| crystal | symmetry | system | functional | remark | formation energy [eV/atom] | experiment |
|---|---|---|---|---|---|---|
| VTi3Si2Ge2 | Pm | - | revPBE | doubtful: it includes the strain energy of another functional's geometry | -0.53 | - |
| Ca2CrGaO5 | Ima2 | - | PBE+U | - | -2.81 | - |
| TiTaCN | P4/mmm | - | LAK | - | -1.19 | - |
| CoAu2Cu | C2/m | - | revPBE | doubtful: it includes the strain energy of another functional's geometry | 0.26 | - |
| Zn8S3Se3Te2 | P3m1 | - | PET-OMat-S (machine-learned potential) | - | -0.65 | - |
| LaInN2 | P4/mmm | - | PET-OMat-S (machine-learned potential) | - | -0.45 | - |
| MgZn2PAs | P3m1 | - | DFT (LDA) | - | -0.35 | - |
| Sn3Ge7 | R3m | - | rev-vdW-DF2 | - | 0.05 | - |
| Mg3Cd3Sn2O8 | Pmm2 | - | DFT-PBE | - | -1.50 | - |
| In4TeSe2S | P3m1 | - | PBE+D3(BJ) | - | -0.43 | - |
| Mg2Lu | P63/mmc | - | TPSS | doubtful: it includes the strain energy of another functional's geometry | -0.04 | - |
| Mn2FeSSe2 | P3m1 | - | DFT (LDA) | doubtful: it includes the strain energy of another functional's geometry | -0.14 | - |
| Zr2CS MAX phase | P6_3/mmc | - | rSCAN | doubtful: it includes the strain energy of another functional's geometry | -1.59 | - |
| InGa2AlP4 | Cm | - | DFT (LDA) | - | -0.40 | - |
| Ru4GeSi | P-6m2 | - | DFT-PBEsol | - | -0.05 | - |
| Re2FeB2 | P4/mbm | - | SevenNet-0 (machine-learned potential) | doubtful: it relaxed to a cell whose proportions differ from the given one's by over 8% | -0.27 | - |
| Si2GeO6 | C222 | - | DFT-PBEsol | - | -2.46 | - |
| Pb3Si5 | Amm2 | - | DFT-PBE | doubtful: it includes the strain energy of another functional's geometry | 0.35 | - |
| BaInBO3F2 | P-62c | - | SevenNet-0 (machine-learned potential) | - | -2.69 | - |
| WTiCN | P2/m | - | TPSS | doubtful: it includes the strain energy of another functional's geometry | -0.71 | - |
| Sr2ZrTiO6 | Pmm2 | - | DFT (LDA) | doubtful: it includes the strain energy of another functional's geometry | -3.58 | - |
| Hf3Zr3Si2O16 | C2 | - | MACE-MPA-0+D3(BJ) (machine-learned potential) | - | -3.50 | - |
| Sr2TiNbO6 | P4/mmm | - | rSCAN | - | -3.27 | - |
| Co2PtPd3Ni6 | Pmm2 | - | MACE-MPA-0 (machine-learned potential) | - | 0.03 | - |
| Er3MnC4 | Immm | - | DFT-PBE | - | -0.27 | - |
| YSc2Al2P5 | R3m | - | MACE-MPA-0 (machine-learned potential) | - | -0.97 | - |
| Ag8S | F-43m | - | DFT-PBEsol | - | 0.31 | - |
| ScYAlN3 | P3m1 | - | DFT-PBE | doubtful: it includes the strain energy of another functional's geometry | -1.44 | - |
| WReS2Se2 | P3m1 | - | PET-OMat-S (machine-learned potential) | doubtful: it includes the strain energy of another functional's geometry | -0.43 | - |
| beta-Si3N4 | - | relaxed from P63/m | DFT-PBE | - | -1.17 | formation enthalpy -828 kJ/mol, or -1.226 eV/atom (powder, 298.15 K, fluorine combustion calorimetry) |
| Hf5Se7Te3 | P3m1 | - | PBE+D3(BJ) | - | -1.18 | - |
| BaFe9P5 | P6_3/mmc | - | DFT-PBE | - | -0.53 | - |